Simulation summary

wurtzite AlSb
functional: LDA
calculated minimum direct band gap: 0.908 eV
experiment: AlSb (F-43m): smallest direct gap 2.22 eV (300 K, optical)

ScTaO4 (space group I4_1/a), strained +3.38% in shear between [110] and [001]
functional: revTPSS
calculated minimum direct band gap: 4.214 eV

In8P3As2Sb3 (space group Pm), +3% (100) biaxial strain
functional: B3LYP
remark: doubtful
calculated minimum direct band gap: 0.598 eV

wurtzite HgS (space group P6_3mc)
functional: HSEsol
calculated minimum direct band gap: 0.335 eV
experiment: HgS (P3121): band gap 2.0 eV (red form)

Cd4S3Se (space group P3m1)
functional: PBE
calculated minimum direct band gap: 0.812 eV

CdZnH2F2 (space group Cmmm), at 15 GPa
functional: PBEsol
remark: doubtful: the gap is so narrow that the bands may be crossed or inverted
calculated minimum direct band gap: 0.695 eV

SnCO4 (space group Cc)
functional: PBEsol
calculated minimum direct band gap: 2.590 eV

GeZrO4 (space group P-4m2)
functional: HSE06@PBE
calculated minimum direct band gap: 2.342 eV

ZrTiS4 (space group P-3m1), -1.2% (0001) biaxial strain
functional: HSE06
remark: doubtful: the step to a band edge, which was taken from another method's bands, may not hold here
calculated minimum direct band gap: 1.121 eV

Zn2GeSiN4 (space group Pc), +1% biaxial strain in the (100) plane, other dimensions held
functional: PBE
calculated minimum direct band gap: 2.382 eV

NaYZr2O6 (space group Amm2)
functional: PBEsol
calculated minimum direct band gap: 3.801 eV

Pb3AsPO8 (space group R3m)
functional: PBE0@PBE
calculated minimum direct band gap: 5.282 eV

beta-Si3N4 (space group P63/m), started as P63
functional: HSE06@PBE
calculated minimum direct band gap: 6.033 eV
experiment: Si3N4 (cubic spinel, Fd-3m): band gap 4.8 eV (powder, soft X-ray absorption and emission spectroscopy)

cubic CaSnO3
functional: PBE
calculated minimum direct band gap: 2.846 eV

Li2AgF3 (space group C2/m)
functional: HSE06@PBE
calculated minimum direct band gap: 4.110 eV

HgInGaSe4 (space group Aem2)
functional: HSE06@PBE
calculated minimum direct band gap: 1.126 eV

vysotskite (PdS) (space group P42/m), at 3 GPa
functional: r2SCAN
calculated minimum direct band gap: 0.295 eV
experiment: PdS (P42/m) at ambient pressure: band gap 1.6 eV

CdZnS2 (space group P-4m2), +1.5% (001) biaxial strain
functional: LDA
calculated minimum direct band gap: 1.251 eV

Janus SnSSe (space group P3m1)
functional: HSE06@PBE
calculated minimum direct band gap: 1.982 eV

PbGeO3 (space group Cm), +2% uniaxial deformation along [100], cell otherwise fixed
functional: HSE06@PBE
calculated minimum direct band gap: 1.239 eV

HfZrS4 (space group I-4m2)
functional: HSE06@PBE
calculated minimum direct band gap: 1.986 eV

GeSi2N4 (space group R3m), -1.5% uniaxial strain along [0001]
functional: revTPSS
calculated minimum direct band gap: 2.627 eV

WS2, sheet, isotropic in-plane strain of +2%
functional: PBE
calculated minimum direct band gap: 1.568 eV

α-PbO2-type SnO2 (space group Pbcn)
functional: optB86b-vdW
calculated minimum direct band gap: 1.152 eV
experiment: SnO2 (Pbcn): band gap 3.74 eV (film, optical transmission)